DFT results

[r²SCAN] Co₅Sc₆ (001) in Immm, #71: workfunction = 3.33 eV
[r2SCAN+rVV10] K₂SnO₃ (potassium metastannate) in Pnma, #62: volume = 17.1 Å^3/atom [measured: volume 17.66 Å³/atom (diffraction)]
[HSE] α-PbO2-type tin(IV) oxide: calculated smallest direct band-gap energy E_g,dir = 3.21 eV, calculated E_g (with SOC) = 3.22 eV [measured: SnO2 (Pbcn): band gap 3.74 eV (film, optical transmission)]
[Meep, on r2SCAN+rVV10 with the gap of HSE06] Pb₆WO₁₂B₂ in Cmcm, #63: metalens zone efficiency at 365 nm = 82.6 %
[Slack's formula on r2SCAN's elastic constants] Ag2FeSnS4 in I-4: Slack-model lattice thermal conductivity κ_L at 300 K = 0.8 W/mK
[r²SCAN] BiLaF₆ in Amm2, #38: volume = 13.9 Å^3/atom
[r2SCAN+rVV10] Hf₇CeO₁₆ in P1, #1: magnetic moment = 0.00 μB per atom
[vdW-DF-cx] Si₂Te in Cmcm, #63: enthalpy of formation = 0.04 eV per atom
[r²SCAN] Ca2PtN2 in I4/mmm: maximum local moment m_max = 0.51 Bohr magnetons, μ_0M_s = 0.00 T, lowest energy among non-FM spin configurations, referenced to FM = -120 meV per magnetic atom
[r2SCAN+rVV10] DyK₂Cl₅ in Pnma, #62: volume = 25.8 Å^3/atom
[r²SCAN] AlCdCuTe₃ (301) in C222, #21: specific surface energy = 0.36 J m⁻²
[r²SCAN] HgBeTe2 in I-42d: lattice thermal conductivity along the a axis at 300 K from the Boltzmann transport equation with r2SCAN = 1.70 W/mK, lattice thermal conductivity along the b axis at 300 K (BTE, r2SCAN) = 1.70 W/mK, c-axis lattice thermal conductivity at 300 K from the Boltzmann transport equation with r2SCAN = 1.53 W/mK, thermal-conductivity-weighted median phonon mean free path at 300 K from r2SCAN BTE calculations = 122.8 nm, average lattice thermal conductivity κ_L at 300 K without isotope scattering (Boltzmann transport equation, r2SCAN) = 1.65 W/mK, relative weight of four-phonon processes in the scattering of heat-conducting phonons at 300 K (r2SCAN Boltzmann transport) = 23.6 %
[r2SCAN+rVV10] Y₂O₂Se (yttrium oxyselenide) in I4/mmm, #139: shear modulus = 33 GPa, E = 89 GPa
[r²SCAN] ScHfN in P3m1: maximum local moment m_max = 0.11 Bohr magnetons, μ_0M_s = 0.08 T, magnitude of the spin polarization at the Fermi level = 55 %, lowest energy among non-FM spin configurations, referenced to FM = 31 meV per magnetic atom
[r2SCAN+rVV10] perovskite calcium zirconium sulfide (010): specific surface energy = 0.80 J m⁻²
[GGA-PBEsol] B2 NiMn: average current spin polarisation with electron–phonon scattering alone = 83 %, largest phonon-limited transport spin polarisation along any direction = 83 %, magnitude of the mean spin polarization P of the phonon-limited conductivity = 83 %, electrical resistivity due to phonon scattering at 300 K along the least resistive direction = 3.24 uOhm cm
[Boltzmann equation in r2SCAN+rVV10] CdMgTeS in R3m, #160: coherence fraction κ_C/(κ_P + κ_C) at 300 K from r2SCAN BTE calculations = 1.25 %, κ_L,max/κ_L,min at 300 K (r2SCAN, BTE) = 1.55, lowest directional κ_L at 300 K (r2SCAN, phonon BTE) = 5.06 W/mK, mean phonon Γ/ω at 300 K (r2SCAN BTE) = 1.45 %, Tr(κ_L)/3 at 300 K from DFT (r2SCAN) and the Boltzmann transport equation = 6.91 W/mK, r²SCAN+rVV10 κ_l,avg at T = 300 K and grain size d = 20 nm = 2.77 W/mK
[at 0 K, r2SCAN+rVV10] zincblende aluminium arsenide in F4̄3m, #216: max. clamped EO coefficient r_ij = 1.08 pm/V, max. n³r^S = 25.3 pm/V, n³r^S/ε in the optimum orientation (ε ∥ applied field) = 2.49 pm/V
[rev-vdW-DF2] BiYO₃ in R3c, #161: magnetic moment = 0.00 μB per atom
[r2SCAN+rVV10, from the Fermi surface] SnPd₂Ba in Pmmn, #59: directionally averaged Drude plasma energy = 4.13 eV
[anisotropic Eliashberg theory in r2SCAN] Nb2C in Pbcn, spin-orbit: if heavy: r2SCAN superconducting critical temperature from the anisotropic Eliashberg equations with any spin–orbit coupling (SOC) correction applied = 0.1 K
[r2SCAN+U+rVV10, with HSE06's ε∞] wolframite-type manganese(II) molybdate: highest optical phonon frequency for q → 0 including the nonanalytic term = 872 cm-1, total width of the hyperbolic bands = 563 cm-1
[r²SCAN] Sr2YAg5S6 in C2/m: volume = 22.1 Å^3/atom
[r2SCAN+U] NiP₄O₁₁ (nickel ultraphosphate) in P2₁/c, #14: enthalpy of formation = -2.23 eV per atom
[Boltzmann equation in r2SCAN+rVV10] beta-dilithium sulfate in P2₁/c, #14: coherence fraction κ_C/(κ_P + κ_C) at 300 K from r2SCAN BTE calculations = 16.67 %, κ_L,max/κ_L,min at 300 K (r2SCAN, BTE) = 1.37, lowest directional κ_L at 300 K (r2SCAN, phonon BTE) = 2.53 W/mK, mean phonon Γ/ω at 300 K (r2SCAN BTE) = 3.58 %, average lattice thermal conductivity at 300 K (r2SCAN+rVV10) = 3.05 W/mK
[HSE] GaNaK₂P₂ in Ibam, #72: enthalpy of formation = -0.53 eV per atom
[r²SCAN] BiSc₃B₄O₁₂ in R32, #155: volume = 11.0 Å^3/atom
[r2SCAN+rVV10] La₂SrSe₄ in I4̄2d, #122: largest eigenvalue of κ_lat (r2SCAN, phonon BTE, T = 300 K) = 1.79 W/mK
[r2SCAN with independent particles and HSE06's gap] β-magnesium molybdate: Abbe number V_d = 32.3, variation of the optical absorption onset with polarisation = 0.21 eV, high-frequency dielectric constant ε_∞ in the independent-particle approximation = 3.66, theoretical maximum solar cell efficiency for a film 500 nm thick = 0.0 %, abs. coeff. (589 nm) = 0.00 per μm
[r²SCAN] PtLi in P6̄m2, #187: volume = 13.7 Å^3/atom [measured: volume 13.62 Å³/atom (diffraction)]
[a fit to the RPA's screening (on r2SCAN's bands)] InGeSe in R3̄m, #166: range-separation parameter = 1.15 Å⁻¹
[r²SCAN] Ti₃Sc₂Si₄ (001) in P2₁/c, #14: workfunction = 3.67 eV